Calculated properties

trigonal CdHgZn6S8 (P3m1)
functional: LDA
hole effective mass (harmonic mean over directions): 0.407 m₀

trigonal SnSSe (P-3m1), (0001) plane strained biaxially by +1.5%
functional: PBE+D3(BJ)
strain perpendicular to the (0001) plane: -1.624 %

trigonal ordered Cd0.5Hg0.5Te (P3m1), 1.5 GPa
functional: LAK
calculated E_g^dir: 0.403 eV

rock-salt BaS, uniaxial [110] strain of +2%, laterally clamped
functional: PBEsol
average distance from each atom to its closest neighbor: 3.175 angstrom
d_min(S–first shell): 3.175 angstrom
maximum first-shell bond length around sulfur: 3.206 angstrom

tetragonal Hf3Ag3Sn2 (P4mm)
functional: PET-OMat-S (machine-learned potential)
bulk elastic modulus: 95 GPa

MoSe2, atomically thin sheet
functional: LDA
average distance from each atom to its closest neighbor: 2.498 angstrom
distance between the outermost atomic planes: 3.310 angstrom
cell parameter a: 3.241 angstrom
avg. NN distance at the Se site (3 neighbors): 2.498 angstrom

trigonal AlInGa2O6 (P-3m1)
functional: PBEsol
theoretical density: 5.857 g/cm^3
average distance from each atom to its closest neighbor: 1.961 angstrom
cell parameter a: 3.211 angstrom
unit-cell edge length c: 11.97 angstrom
avg. NN distance at the Al site (6 neighbors): 2.052 angstrom

orthorhombic Ga7P3Sb4 (Imm2)
functional: PET-OMat-S (machine-learned potential)
bulk elastic modulus: 54 GPa

monoclinic ordered Ge2.5Si0.5N4 (Pm), (100) plane strained biaxially by -2%
functional: PBEsol
maximum first-shell bond length around nitrogen: 1.862 angstrom
strain perpendicular to the (100) plane: 1.687 %

tetragonal WAs2 (I4/mmm)
functional: MS2
ΔH_f: 0.18 eV/atom

tetragonal SrSnO3
functional: SevenNet-l3i5 (machine-learned potential)
atomic volume: 13.8 Å3/atom
experiment: SrSnO3 (Pnma): volume 13.07 Å³/atom (diffraction)

monoclinic W3MoSe4Te3S (Pm)
functional: HSE06
calculated band gap E_g: 1.12 eV

monoclinic Fe2WMoO8 (P2)
functional: PBE
ΔH_f: -1.73 eV/atom

tetragonal LuNi2Si2 (I4/mmm), (001) plane strained biaxially by -1%
functional: r2SCAN
lowest optical-branch frequency at the BZ center (negative for an imaginary mode): 143.1 cm⁻¹

cubic Mg3Ag2Te4 (P-43m)
functional: PET-OMat-S (machine-learned potential)
Hill shear modulus: 7.39 GPa
Young's modulus E in the Hill approximation: 20.83 GPa
C11: 44.92 GPa
C12: 34.42 GPa
C44: 9.30 GPa
Poisson's ratio (Hill): 0.408

Cs4BaBr6 (R-3c), +1.2% uniaxial strain along [11-20]
functional: PBE
cell parameter a: 14.29 angstrom
unit-cell edge length c: 17.71 angstrom
theoretical density: 3.621 g/cm^3
average distance from each atom to its closest neighbor: 3.395 angstrom
d_min(Cs–first shell): 3.646 angstrom
maximum first-shell bond length around cesium: 4.102 angstrom